Calculated properties

Compound & Space group & System & lab value & Functional & Remark & Result \\
\hline
triclinic Ca6Y4CoNi15GaSi3 & P-1 & - & - & r2SCAN & the magnetic order is undecided & magnetic moment 0.00 μB/atom \\
NaNi7Bi & P4/nmm & - & - & r2SCAN+rVV10 & - & formation energy 0.00 eV/atom \\
orthorhombic Ho6Ir5 & Immm & - & - & r2SCAN & - & bulk modulus 124 GPa \\
LaAcN2 & R-3m & - & - & r2SCAN+rVV10 & - & density 8.30 g/cm³; energy above competing phases 18 meV/atom; cohesive energy 5.87 eV/atom \\
hexagonal Ta2CSeS & P6_3mc & - & - & r2SCAN+rVV10 & - & shear modulus 49 GPa; Young's modulus 122 GPa \\
triclinic Mg2HfSn3I14 & P1 & - & - & HSE06 & - & magnetic moment 0.00 μB/atom \\
triclinic Mg5InAl9Te20 & P1 & - & - & HSE06 & - & calculated least direct gap 2.36 eV; calculated band gap with spin-orbit coupling 2.10 eV \\
Ag2PbMgS4 & I-4 & - & - & r2SCAN & - & volume 24.6 Å³/atom \\
RaCd30S31 & R-3 & - & - & r2SCAN & - & magnetic moment 0.00 μB/atom \\
monoclinic ScGa3N4 & Cm & - & - & r2SCAN & - & density 5.31 g/cm³; energy above competing phases 135 meV/atom; cohesive energy 4.86 eV/atom \\
Si4O7 & C2/c & - & - & r2SCAN & - & density 3.08 g/cm³; energy above competing phases 134 meV/atom; cohesive energy 6.25 eV/atom \\
monoclinic Lu2O2Te & P2_1/m & - & - & PBEsol & - & volume 18.7 Å³/atom \\
orthorhombic Cs2P2S6 & Immm & - & - & r2SCAN & - & shear modulus 5 GPa; Young's modulus 13 GPa \\
MgNi26Pd2In8Ga3N8 & Pm & - & - & r2SCAN & - & energy above competing phases 83 meV/atom \\
UZr2C3 & Fddd & - & - & r2SCAN & - & shear modulus 132 GPa; Young's modulus 332 GPa \\
RbBa3Te3Br & P4/mmm & - & - & r2SCAN+rVV10 & - & formation energy -2.05 eV/atom \\
trigonal ZnGeWO6 & P312 & (2-1-12) surface plane & - & r2SCAN & - & surface energy 0.54 J/m2 \\
tetragonal Mg3Pt6Ga2Pb & I4/mmm & - & - & r2SCAN & - & shear modulus 39 GPa; Young's modulus 101 GPa \\
weberite-type Y3TaO7 & C222_1 & - & - & r2SCAN & - & magnetic moment 0.00 μB/atom \\
orthorhombic BaZnS2 & Pnma & (210) surface plane & - & r2SCAN & - & surface energy 0.56 J/m2 \\
Bi12AlO20 & I23 & - & - & r2SCAN & - & magnetic moment 0.00 μB/atom \\
tetragonal BaSc2Os & P4/nmm & (001) surface plane & - & r2SCAN & - & work function 2.67 eV \\
layered LiCoO2 & - & - & bulk modulus 141 GPa (layered rhombohedral (O3), powder, 300 K, high-pressure synchrotron XRD), shear modulus 80 GPa (pulse-echo ultrasound), Young's modulus 198 GPa (pulse-echo ultrasound) & HSE06 & - & bulk modulus in HSE06 167 GPa; shear modulus in HSE06 104 GPa; Young's modulus in HSE06 258 GPa \\
Mg2FeRu(P2O7)2 & P-1 & - & - & HSE06 & - & calculated least direct gap 2.91 eV \\